r2SCAN meta-GGA predicts that rhombohedral CoTi3S6 (R-3) (remark: the magnetic order is undecided) has a net magnetization of 0.00 μB per atom. In the lab, CoTi3S6 (phase not stated) shows a saturation moment per atom of 0.05 μB (saturation moment, per intercalated metal atom). r2SCAN meta-GGA gives tetragonal TiMnCu (P4/nmm) an atomic volume of 14.3 A^3/atom. DFT (PBE) gives trigonal Si2O3I2 (P321) an E_f of -1.89 eV per atom. r2SCAN meta-GGA predicts that cubic KMnH3 (Pm-3m) has a calculated energy gap of 2.24 eV. r²SCAN+rVV10 gives rhombohedral CdAl4TcS8 (R3m) an E_f of -1.03 eV per atom. r²SCAN+rVV10 gives monoclinic AuSc2F8 (C2/m) an E_f of -3.32 eV per atom. DFT (PBE) predicts that hexagonal VOs3 (P63/mmc) has an incompressibility of 340 GPa. r²SCAN+rVV10 predicts that orthorhombic LiMg5NiMnO8 (Immm) has a calculated energy gap of 0.97 eV. DFT (PBEsol) predicts that orthorhombic Ta3O7F (Cmm2) has a calculated energy gap of 2.35 eV. r²SCAN+U predicts that NaMnAsO4 (Imma) has an atomic volume of 11.4 A^3/atom. Experiment gives NaMnAsO4 (Pnma) a volume of 12.76 Å³/atom (diffraction). r2SCAN meta-GGA predicts that monoclinic strontium carbonate (P21/m) has an atomic volume of 13.3 A^3/atom. In experiments on SrCO3 (Pnma), the volume is 12.84 Å³/atom (diffraction). r2SCAN meta-GGA gives orthorhombic BiXeBr3 (Cmc21) an E_f of -0.58 eV per atom. r2SCAN meta-GGA gives Tl2ZrF6 (P-3m1) an E_f of -3.14 eV per atom. r²SCAN+D4 predicts that rhombohedral YZrCl7 (R3) has an E_f of -2.30 eV per atom. r2SCAN meta-GGA predicts that rhombohedral Fe9Ge3O16 (R3m) (remark: the magnetic order is undecided) has a net magnetization of 1.00 μB per atom. r2SCAN meta-GGA gives tetragonal PrMg2Rh2Zn2 (P42/mnm) (remark: 4f moments left out) a net magnetization of 0.00 μB per atom. r2SCAN meta-GGA gives cubic LiLaAgZn (F-43m) an atomic volume of 22.7 A^3/atom. the free ion's multiplets predicts that rhombohedral Tm2Ir3Cu (R-3m) has a free-ion μ_eff of the f ion at room temperature of 7.6 μB. r2SCAN meta-GGA predicts that trigonal K2RhN2 (P-3m1) has a net magnetization of 0.00 μB per atom. DFT (PBE) gives rhombohedral Y2PtTe2 (R-3m) a net magnetization of 0.00 μB per atom. r²SCAN+rVV10 gives orthorhombic TlYZrS6 (Imm2) an atomic volume of 23.1 A^3/atom. r2SCAN meta-GGA gives LiAgS (P4/nmm) an atomic volume of 17.4 A^3/atom. rev-vdW-DF2 gives monoclinic BSF (Cm) an atomic volume of 17.8 A^3/atom. r²SCAN+D3 predicts that C5H8O4Se3 (P1) has an E_f of -0.35 eV per atom.